DFT results

When the (100) surface of TiCoGe2 (P4/nmm) (3.7 Å film) is calculated with r²SCAN+rVV10, the calculated Eg is 0.0 eV.

When a Zr-on-Hf substitution (Zr_Hf) in HfTiAl2 (P4/mmm) (1 in 8) is calculated with BEEF-vdW (remark: doubtful: it includes the strain energy of another functional's geometry), the ΔE_sub is -0.2 eV.

When a neutral S vacancy defect (Vac_S) (site 2 of 4) in InGa3S4 (R3m) (32-atom cell) is calculated with rVV10, the calculated max. energy gap near EF is 0.677 eV and the calculated HOMO-LUMO gap is 0.677 eV.

We ran r2SCAN on the (11-20) surface plane of BaRhTeO6 (P312) (10.5 Å film) and found that its highest spin magnetic moment among all atomic sites is 0.000 μB.

We ran PBEsol on a neutral N vacancy defect (Vac_N) (next to 5 Sc and 1 Y) in Y2Sc4InN7 (C2/m) (42-atom cell, from the pure elements) and found that its E_form is 3.5 eV.

When LaPdSb2 (P4/nmm) is calculated with PBEsol, the cell volume per atom is 25 Å^3/atom.

When Zn substituting for Ga (site 3 of 3) in ScRh6Ga5 (C2/m) (1 in 15) is calculated with PBEsol, the ΔE_sub is 0.1 eV.

When the (0 1 0) surface plane of Rb2Se5 (C2/m) (12.7 Å film) is calculated with r2SCAN, the surface formation energy is 0.3 J/m².

When Mg2SeI2 (P-3m1) is calculated with optB86b-vdW, the conduction-band effective mass is 0.37 m₀.

When Au3Ag2In3 (P63/mcm) is calculated with PET-MAD-S 1.6 (machine-learned potential), the cell volume per atom is 21 Å^3/atom.

When Ca2MgPAs (Cmc21) is calculated with r2SCAN, the unit-cell parameter a is 4.218 Å, the unit-cell edge length b is 15.94 Å and the lattice parameter c is 7.287 Å.

We ran WC on perovskite CrMn2SbO6 (remark: not the ground state) and found that its calculated max. energy gap near EF is 0.734 eV and its calculated HOMO-LUMO gap is 0.734 eV.

When the (0 0 1) surface plane of Ca2FeN2 (C2/m) (16.9 Å film) is calculated with PBEsol (remark: not the ground state), the surface formation energy is 1.2 J/m².

When Y substituting for Sc in ScAu2Zn (Fm-3m) (1 in 8) is calculated with HSE06, the ΔE_sub is 0.0 eV.

When Y4Ni2Ru2Ga (Cm) is calculated with r2SCAN, the cell volume per atom is 20 Å^3/atom.

When AgGaTe2 (I-42d) is measured, the band gap is 1.32 eV. When AgGaTe2 (P21/c) is calculated with HSE06, the calculated Eg is 1.3 eV.

When a neutral Si-on-Te antisite (Si_Te) in a sheet of Si2Te (24-atom cell) is calculated with r2SCAN, the z_max − z_min of the atomic positions is 7.238 Å, the mean outward NN displacement Δr around the defect is -0.125 Å and the max. displacement of host atoms is 0.683 Å.

We ran r2SCAN on a Fe-on-In substitution (Fe_In) (site 3 of 5) in In8PAs7 (Amm2) (1 in 16) and found that its cell spin magnetic moment is 5 μB and its highest spin magnetic moment among all atomic sites is 3.612 μB.

When the (0 1 0) surface plane of Sc2InN3 (C2/c) (4.8 Å film) is calculated with GAM (remark: doubtful: it includes the strain energy of another functional's geometry), the surface formation energy is 1.8 J/m².

We ran vdW-DF-cx on LuHCl (R-3m) and found that its cell volume per atom is 17 Å^3/atom.

When a neutral Cl vacancy defect (Vac_Cl) in Ba3SiCl2 (Immm) (30-atom cell) is calculated with BEEF-vdW, the cell spin magnetic moment is 1.06 μB and the highest spin magnetic moment among all atomic sites is 0.018 μB.

When a S-on-Se substitution (S_Se) (4-fold site) in CaCr2Se4 (P2/m) (1 in 16) is calculated with PBEsol, the cell spin magnetic moment is 24 μB and the highest spin magnetic moment among all atomic sites is 2.935 μB.

When Ni5Sn3 (Cmmm) is calculated with HSE06, the cell volume per atom is 14 Å^3/atom.

We ran r2SCAN on a Cl-on-O substitution (Cl_O) (2-fold site) in MnHfAs2O8 (I-4m2) (1 in 24) (remark: not the ground state) and found that its cell spin magnetic moment is 14 μB and its highest spin magnetic moment among all atomic sites is 4.415 μB.

We ran rev-vdW-DF2 on a neutral Si vacancy defect (Vac_Si) in TiNbSi2As2 (P4mm) (24-atom cell, from the pure elements) (remark: doubtful: it includes the strain energy of another functional's geometry) and found that its E_form is 2.1 eV.

Experiment gives BaMnO3 (P63/mmc) an ordered moment of 1.31 μB (for Mn, 1.7 K, neutron powder diffraction). When BaMnO3 (R3m) is calculated with r2SCAN, the highest spin magnetic moment among all atomic sites is 2.566 μB.

When a Ni-on-Al substitution (Ni_Al) (site 2 of 3) in La2PtPd3Al4 (P-4m2) (1 in 16) is calculated with PBEsol, the average DOS within approximately ±0.4 eV of the Fermi level is 0.728 states/eV per atom.

When Pb5Se4Te (I4/mmm) is calculated with PBEsol, the ΔEf is -0.5 eV per atom.

We ran r2SCAN on the (110) surface of MgRhCuSn (F-43m) (8.9 Å film) and found that its work function is 4.1 eV.

We ran HSE06 on the (1 0 1) surface plane of ScAgTe2 (P-421m) (15.1 Å film) and found that its calculated Eg is 1.4 eV.

When the (1 1 0) surface plane of MgSc2Ir (Fm-3m) (4.7 Å film) is calculated with HSE06, the work function is 3.6 eV.

In experiments on undoped Sb2Se3 (Pnma), the band gap is 1.2 eV (300 K). When As substituting for Se (site 3 of 3) in Sb2Se3 (P21/m) (1 in 24) is calculated with r2SCAN (remark: doubtful: the cells may differ in a second way, such as a distortion that only some of them made, so their differences needn't come from the stated change), the calculated max. energy gap near EF is 0.545 eV.